DFT results

According to Boltzmann equation in PET-OMat (on a structure that the potential relaxed and DFT didn't), ScF3 in Pm-3m (temperature: 300) has a phonon MFP at 50% of cumulative κ<sub>L</sub> at 300 K from the Boltzmann transport equation with an MLIP of 2.5 nm.
According to r²SCAN, of the electrons alone, at long wavelengths, CsTlBi<sub>2</sub>S<sub>4</sub> in R-3m, #166 has a birefringence Δn of 0.559 and a refraction index of 3.032.
At the r2SCAN level, Na<sub>2</sub>BaAs<sub>2</sub> in I4/mmm, #139 shows a heat of formation of -0.84 eV/atom.
At the r2SCAN level, Nb<sub>3</sub>As in I-4, #82 shows a net spin moment of 0.00 μB per atom.
According to G0W0@r²SCAN, chalcopyrite zinc germanium arsenide (start: r²SCAN) has a lowest direct E<sub>g</sub>^QP (G0W0 from r2SCAN) of 1.02 eV and an E<sub>g</sub>,dir − E<sub>g</sub> (G0W0 on r2SCAN) of 0.00 eV. As measured, it has a band gap of 1.15 eV (chalcopyrite, at Γ).
According to an optimally tuned hybrid (PBE-based), NaAuBr<sub>2</sub> in Pmmn, #59 has a tuned short-range Hartree–Fock exchange fraction of 41.9 % and a Wannier spread Ω of the orbital used for tuning of 2.36 Å².
According to PBEsol, ScMgP8 in P-1 has a net spin moment of 0.00 μB per atom.
At the r²SCAN+rVV10 level, RbAgTe in I4<sub>1</sub>md, #109 shows an atomic volume of 33.0 Å3/atom.
According to HSE06, GeSi2N4 in P21/m has a heat of formation of -0.81 eV/atom.
At the r2SCAN level, LiHf2N3 in Immm shows a calculated VBM–CBM gap of 1.03 eV.
According to Boltzmann equation in PET-MAD, on a structure that the potential relaxed and DFT didn't, wurtz-stannite Li<sub>2</sub>CdGeO<sub>4</sub> (temperature: 300) has a relative coherence contribution to the lattice thermal conductivity at 300 K (BTE, machine-learned potential) of 4 %, a τ<sub>4ph</sub>⁻¹/τ<sub>tot</sub>⁻¹ for heat-carrying phonons at T = 300 K (machine-learned potential, Boltzmann equation) of 6 % and a phonon MFP at 50% of cumulative κ<sub>L</sub> at 300 K from the Boltzmann transport equation with an MLIP of 58.2 nm.
According to r²SCAN+rVV10, orthorhombic magnesium germanium nitride has an atomic volume of 11.7 Å3/atom.
According to r²SCAN+rVV10, Ag2PdI4 in Cmce has a heat of formation of -0.25 eV/atom.
At the r2SCAN level, NaMg<sub>2</sub>InS<sub>4</sub> in Cmmm, #65 shows a maximum eigenvalue of the hole effective-mass tensor of 1.90 m_e, a vertical energy spacing from the valence band edge to the next band below of 0.46 eV, a minimum vertical separation between the two lowest conduction bands near the CBM of 0.74 eV, a minimum VB1–VB2 splitting over states near the VBM of 0.04 eV, an abs(E<sub>c</sub>↑ − E<sub>c</sub>↓) of 0.00 eV and a magnitude of the exchange splitting of the valence band edge of 0.00 eV.
According to r2SCAN, Hf<sub>3</sub>Mo<sub>3</sub>SiAs<sub>2</sub> in P-62m, #189 has a net spin moment of 0.00 μB per atom.
At the derived from HSE06 and from r²SCAN's bands fitted to HSE06's (with spin-orbit coupling) level, lead indium tantalate in R3, #146 (temperature: 300, bands: hse06, carriers: holes, doping: 19) shows a calculated E<sub>gap</sub> with SO coupling of 3.79 eV.
At the HSE06 level, delafossite LaCuO<sub>2</sub> shows an atomic volume of 18.1 Å3/atom. Experiment gives LaCuO2 (R-3m) a volume of 18.10 Å³/atom (diffraction).
At the r2SCAN level, ZnIn2SnN4 in Pc shows a lattice thermal conductivity along the most conductive direction at 300 K (BTE, r2SCAN) of 49.82 W m⁻¹ K⁻¹, a phonon mean free path at 50% cumulative lattice thermal conductivity at 300 K (BTE, r2SCAN) of 231.3 nm, a κ<sub>L</sub> (avg., isotopically pure, 300 K, r2SCAN-BTE) of 49.47 W m⁻¹ K⁻¹ and a proportion of heat-carrying phonon scattering due to four-phonon interactions in an r2SCAN BTE calculation at 300 K of 6 %.
According to HSE06, CdSiTeO<sub>6</sub> in P312, #149 has a calculated direct band gap of 4.90 eV, a volumetric mass density of 5.89 g/cc and an energy above the convex hull of competing phases of 25 meV per atom.
At the r2SCAN level, KNbWO<sub>6</sub> in P2, #3 shows an atomic volume of 13.6 Å3/atom.
At the r2SCAN level, RbZn<sub>4</sub>As<sub>3</sub> in P4/mmm, #123 shows a calculated VBM–CBM gap of 0.30 eV. In experiments on it, the band gap is 0.58 eV (polycrystal, Arrhenius fit of intrinsic resistivity above 595 K).
At the r2SCAN level, Cu<sub>3</sub>S<sub>2</sub> in P-42<sub>1</sub>m, #113 shows a heat of formation of -0.27 eV/atom.
According to r²SCAN+rVV10, Ag<sub>3</sub>SBr<sub>4</sub>Cl in Cm, #8 (spin polarization neglected) has a volumetric mass density of 5.03 g/cc and a cohesive energy of 2.49 eV/atom.
According to PBEsol, at 300 K with vibrations, Ba3Sr in P63/mmc has a mean atomic volume at T = 300 K from the PBEsol functional with lattice vibrations of 57.85 Å3/atom.